DFT results

Q: What does GW (G₀W₀@PBE) give for AuScCl4 [C2/m] (at 6 GPa)?
A: The computed direct gap Eg,dir is 2.711 eV.

Task: estimate the HSE06@PBE result for the barium calcium hafnium oxide BaCaHf2O6 [Pm] (+2.25% strain along [010], no Poisson relaxation).
Answer: computed direct gap Eg,dir 5.563 eV

Q: What does B3LYP give for HfTiZr2O8 [I-42m]?
A: The computed direct gap Eg,dir is 5.547 eV.

In the lab, CSi (cubic, F-43m) shows a smallest direct gap of 6.0 eV (300 K).
Q: What does HSE06 give for 6H-CSi (relaxed from P63mc)?
A: The computed direct gap Eg,dir is 4.161 eV.

Q: What does HSE06@PBE give for BeCd4Se2Te3 [Cm] (uniaxial strain ∥ [001]: +1%)?
A: The computed direct gap Eg,dir is 1.294 eV.

Task: estimate the HSE06 result for Au2BiScO4 [P-3m1] (on the lattice of Au2BiGaO4).
Answer: computed direct gap Eg,dir 2.062 eV

Experiment gives MgZnO2 (alloy, P63mc) a band gap of 4.5 eV (film).
Q: What does mBJ give for the magnesium zinc oxide MgZnO2 [P3m1] (uniaxial strain ∥ [0001]: +2%)?
A: The computed direct gap Eg,dir is 3.313 eV.

Q: What does LDA give for Mo2SSe7W2 [P3m1]?
A: The computed direct gap Eg,dir is 0.824 eV.

Q: What does HSE06@PBE give for the indium aluminum oxide InAlO3 [R-3c]?
A: The computed direct gap Eg,dir is 3.708 eV.

Q: What does HSE06 give for the mercury zinc selenide HgZnSe2 [R3m]?
A: The computed direct gap Eg,dir is 0.775 eV.

Task: estimate the GW (G₀W₀@PBE) result for the lithium zinc phosphide LiZnP [F-43m].
Answer: computed direct gap Eg,dir 2.214 eV

Task: estimate the r2SCAN result for zinc-blende GeSi.
Answer: computed direct gap Eg,dir 2.131 eV

Task: estimate the rVV10 result for MoSTe3W [P3m1] (+1.2% shear, axes [11-20] and [0001]).
Answer: computed direct gap Eg,dir 0.662 eV

In the lab, GeO2 (P3221) shows a band gap of 6.6 eV (hexagonal, quartz type).
Task: estimate the PBE result for alpha-quartz GeO2 [P3_221].
Answer: computed direct gap Eg,dir 3.181 eV

Q: What does PBEsol give for Mg3STe5Zn3 [P3m1]?
A: The computed direct gap Eg,dir is 1.263 eV.

When C (Fd-3m) is measured, the smallest direct gap is 7.3 eV (ultraviolet reflectance with Kramers-Kronig analysis).
Q: What does GW (G₀W₀@PBE) give for diamond (C)?
A: The computed direct gap Eg,dir is 7.360 eV.

Task: estimate the HSE06@PBE result for GeHfO6Sr2 [Fm-3m] (at p = 5 GPa).
Answer: computed direct gap Eg,dir 6.811 eV

Q: What does GFN1-xTB (tight binding) give for MoSSe [P-6m2] (biaxially strained by -0.8% in the (0001) plane) (remark: doubtful: it relaxed to a cell whose proportions differ from the given one's by over 8%)?
A: The computed direct gap Eg,dir is 0.646 eV.

Measurements on unstrained ZnTe (zinc blende, F-43m) find a band gap of 2.25 eV.
Task: estimate the GW (G₀W₀@PBE) result for the zinc telluride ZnTe [F-43m] (biaxially strained by +2.25% in the (001) plane).
Answer: computed direct gap Eg,dir 2.034 eV

Q: What does HSE06@PBE give for GeO4Si [P2_12_12] (biaxially strained by +2.4% in the (100) plane, cell otherwise fixed)?
A: The computed direct gap Eg,dir is 4.340 eV.

Q: What does GW (G₀W₀@PBEsol) give for alpha-Li3N (uniaxial strain ∥ [0001]: -0.5%)?
A: The computed direct gap Eg,dir is 2.106 eV.

Task: estimate the PW91 result for Ba2SrTi3O9 [Cmmm] (at 5 GPa).
Answer: computed direct gap Eg,dir 1.965 eV

Task: estimate the PBE+D3 result for Ca2O6SnTe [C2/m] (biaxially strained by +0.5% in the (001) plane).
Answer: computed direct gap Eg,dir 1.874 eV

Task: estimate the HSE06+D3(BJ)-ATM result for BaSrTiSnO6 [F-43m] (-1.5% biaxial strain in the (001) plane).
Answer: computed direct gap Eg,dir 5.067 eV